Crystal; Symmetry; Case; measured; Method; Remark; Result
CsCaI3; R-3c; neutral I interstitial, 30-atom cell; -; GGA-PBEsol; doubtful: the cell, or its vacuum, may be too small for this result; largest spin moment on one atom 0.344 μB
GaBAs₂; P3m1; (112̄0) facet, 14.6 Å thick film; -; DFT-LDA; doubtful; work function 4.53 eV
Mg₂La₃Ag; P4/mmm; (110) facet, 11.0 Å thick film; -; r²SCAN; -; "mean distance to the nearest neighbour 3.267 Å; distance between the film's outermost nuclei 8.582 Å; shortest distance between two atoms 3.155 Å"
ordered MgGeP₀.₅As₁.₅; C2; Sn on the Ge site, substituted fraction x = 1/8; -; r²SCAN; -; "lattice constant a 12.51 Å; lattice constant b 5.950 Å; lattice constant c 5.910 Å; mean distance from the doped site to its 4 nearest neighbours 2.575 Å; change in volume per atom 1.510 %"
perovskite KTaO₃; -; S on the O site, doped with 8.33% sulfur; undoped KTaO3 (Pm-3m): band gap = 3.5 eV (powder, diffuse reflectance); DD-r2SCANH; -; "theoretical widest gap near the Fermi level 3.768 eV; theoretical gap between filled and empty levels 3.768 eV"
Cd₃SSe₂; P3m1; In on the Cd site (site 3 of 6), substituted fraction x = 1/18; -; B3LYP; doubtful; "net spin moment of the cell 0.000 μB; largest spin moment on one atom 0.000 μB"
ZnIn₂TiO₆; R3; neutral vacant O site (3-fold site), 40 atoms per supercell; -; DD-RSH-CAM; -; "theoretical widest gap near the Fermi level 3.402 eV; theoretical gap between filled and empty levels 3.402 eV"
YbPb₃; Pm3̄m; (111) facet, 8.3 Å thick film; -; BLYP; doubtful: it includes the strain energy of another functional's geometry; surface energy 0.20 J/m²
Ta₄MoS₃Se₇; Cm; Cl on the S site (site 1 of 3), substituted fraction x = 1/9; -; r2SCAN+SOC; doubtful: it includes the strain energy of another functional's geometry; substitution energy -0.53 eV
ScNi₂Sb; Fm3̄m; (110) facet, 4.4 Å thick film; -; DFT-LDA; -; work function 3.80 eV
Ta₅Nb₂Co₆; R3̄m; (101̄1) facet, 4.2 Å thick film; -; r²SCAN; -; "density of states within about 0.2 eV of the Fermi level 0.956 states/eV per atom; spin polarisation near the Fermi level -11.83 %; largest spin moment on one atom 1.338 μB"
SrNi₃Si₂; P6₃/mmc; neutral vacant Si site, 36 atoms per supercell; -; MS-B86bl; -; density of states within about 0.4 eV of the Fermi level 0.523 states/eV per atom
HfNb₂WN₄; P6̄m2; -; -; r²SCAN; -; "lattice constant a 2.975 Å; lattice constant c 11.20 Å; density 11.69 g/cm³; mean distance to the nearest neighbour 2.183 Å; shortest distance between two atoms 2.169 Å"
ZnVO₃; Cmcm; (010) facet, 20.3 Å thick film; -; r²SCAN; -; ionization potential 5.74 eV
Ag₃SF₂; Immm; (010) facet, 7.3 Å thick film; -; GGA-PBEsol; -; work function 5.10 eV
YMoN₃; Pmc2₁; -; -; GGA-PBEsol; -; volume 12.7 Å³ per atom
Hf₄InN₃; P6₃/mmc; C on the N site (site 2 of 2), substituted fraction x = 1/18; -; HSE12s; -; density of states within about 0.4 eV of the Fermi level 0.193 states/eV per atom
Ti₅C₄O; Immm; -; -; HSE; doubtful: it includes the strain energy of another functional's geometry; formation energy -1.40 eV per atom
Y₃AlSe₂; Immm; (001) facet, 6.3 Å thick film; -; DFT-LDA; -; surface energy 1.34 J/m²
ordered Sc₂Hf₀.₅Ti₀.₅O₅; Cm; neutral Ti-on-Sc antisite (site 2 of 4), 48 atoms per supercell; -; GGA-PBEsol; -; "net spin moment of the cell 1 μB; largest spin moment on one atom 0.284 μB"
Hf₂InC; R3m; Ti on the Hf site (site 1 of 2), substituted fraction x = 1/14; -; HSE; -; density of states within about 0.4 eV of the Fermi level 0.223 states/eV per atom
BaSrGe₃; Cmcm; (001) facet, 6.3 Å thick film; -; GGA-PBEsol; -; surface energy 0.64 J/m²
LiLa₂FeO₆; R3̄; Au on the Fe site, substituted fraction x = 1/4; -; r²SCAN; not the ground state; "theoretical widest gap near the Fermi level 1.450 eV; theoretical gap between filled and empty levels 1.450 eV"
hcp Co; P63/mmc; (0001) surface, 17.9 Å film; Co (β (HCP), P63/mmc): mean surface energy = 2.1 J/m²; LDA (VWN); doubtful: it includes the strain energy of another functional's geometry; surface energy 2.78 J/m²
Sn2Ge5Se2Te5; Cm; neutral Sn-on-Ge antisite (site 4 of 5), 42-atom cell, from the pure elements; -; HSE; doubtful: it includes the strain energy of another functional's geometry; formation energy -0.36 eV
InGa₂Al₃P₆; R3; -; -; DFT-LDA; doubtful: it includes the strain energy of another functional's geometry; formation energy -0.46 eV per atom
Cu3Au-type TiPt₃; -; As on the Pt site, substituted fraction x = 1/24; -; GGA-PBEsol; -; substitution energy 2.41 eV
Nb₆WIr; Amm2; -; -; r²SCAN; -; density of states within about 0.4 eV of the Fermi level 0.649 states/eV per atom
ThPtAl; P6̄2m; (101̄0) facet, 18.7 Å thick film; -; r2SCAN+SOC; doubtful: it includes the strain energy of another functional's geometry; surface energy 1.62 J/m²
B8 MgTe; -; Fe on the Mg site, substituted fraction x = 1/36; undoped MgTe (zincblende, F-43m): band gap = 3.4 eV (direct, low temperature); r²SCAN; -; "theoretical widest gap near the Fermi level 0.840 eV; theoretical gap between filled and empty levels 0.840 eV"
Zr4CoPt; I422; -; -; PET-OMat-S (machine-learned potential); -; "shear modulus (Hill average) 18.31 GPa; Young's modulus (Hill average) 52.37 GPa; elastic constant C11 162.6 GPa; elastic constant C12 133.7 GPa; elastic constant C13 97.02 GPa; elastic constant C33 150.4 GPa"
BaHfAs₂; C2/m; -; -; DFT-LDA; -; theoretical band gap 0.00 eV